1. Li₂PTaO₆ in R3: PBEsol (remark: doubtful: it includes the strain energy of another functional's geometry) ΔHf -2.4 eV/atom
2. In₂SbBi in P4̄m2: PBE cell volume per atom 38 A^3/atom
3. Re₃Mn₃In₂C₂ in P4̄m2: PBEsol (remark: not the ground state) crystal density 12.50 g/cm3, mean distance to the closest neighbouring atom 2.155 Å, lattice parameter a 4.030 Å, cell parameter along the c axis 7.989 Å
4. cubic GeTe in Fm-3m: HSE06 (remark: doubtful: the step to a band edge, which was taken from another method's bands, may not hold here) calculated lowest direct band-gap energy E_dir 0.313 eV
5. V₂FeAu in P4/mmm: MACE-MPA-0 (machine-learned potential) ΔHf 0.0 eV/atom
6. MgCdHgTe3 in P3m1: PBEsol+D3(BJ) me* 0.04 m_e
7. SnGeSi₆ in R3m: GFN1-xTB (tight binding) bulk elastic modulus 82 GPa
8. PbAl₂TiO₆ in R32: PBE lattice parameter a 5.276 Å, cell parameter along the c axis 13.25 Å, crystal density 6.317 g/cm3, mean distance to the closest neighbouring atom 1.926 Å
9. CsCuSe₂ in Cmcm: PBEsol me* 0.49 m_e
10. TiSn₃Se₈ in R3̄m, fixed TiSn₃S₈ cell: r2SCAN DOS near EF (about ±0.4 eV) 0.251 states/eV per atom
11. Pt₃GeSi in Cmcm: r2SCAN ΔHf -0.5 eV/atom
12. Sb₂Te₃ in R3̄m, under 1 GPa: PBE+D3(BJ) cell volume per atom 31 A^3/atom [measured: Sb2Te3 (R-3m) at ambient pressure: volume = 31.24 Å³/atom (diffraction)]
13. alpha-Zn₃P₂: PET-OMat-S (machine-learned potential) lowest zone-centre optic mode frequency (negative when imaginary) 17.11 cm^-1
14. potarite (PdHg) in P4/mmm: PBEsol cell volume per atom 17 A^3/atom [measured: volume = 16.91 Å³/atom (diffraction)]
15. Co₂NiSi₆ in Immm: SevenNet-l3i5 (machine-learned potential) cell volume per atom 13 A^3/atom
16. LiMoSO in R3m, under 10 GPa: PBEsol cell volume per atom 11 A^3/atom
17. alpha-CsReO4 in I41/amd: LDA me* 2.13 m_e
18. MnNiCl4 in Cmmm, +0.75% shear strain between [001] and [010]: PW91 net magnetization 0.5 μ_B/atom
19. CuAlMo₂Se₈ in P2: PET-MAD-S 1.6 (machine-learned potential) cell volume per atom 21 A^3/atom
20. Bi3SbSe6, sheet: PBE+D3(BJ) (remark: doubtful) E_vac − E_CBM 4.9 eV
21. BaSi in Cmcm: r2SCAN DOS near EF (about ±0.2 eV) 0.248 states/eV per atom
22. Ru₂GeSi in P4/mmm, under biaxial strain of -2% in the (110) plane: PBE (remark: doubtful) average Fermi velocity 7.607 10⁵ m/s
23. Si₇Ge₄Sn₃ in Cm, ε_biax = +3.6% in the (010) plane, all other strains zero: optB88-vdW strain energy per atom 28.15 meV per atom, mean biaxial stress (tension positive) 4.670 GPa
24. Rb2SeBr6 in Fm-3m, on the lattice of K2SeBr6: PET-OMAD-S (machine-learned potential) bulk elastic modulus 17 GPa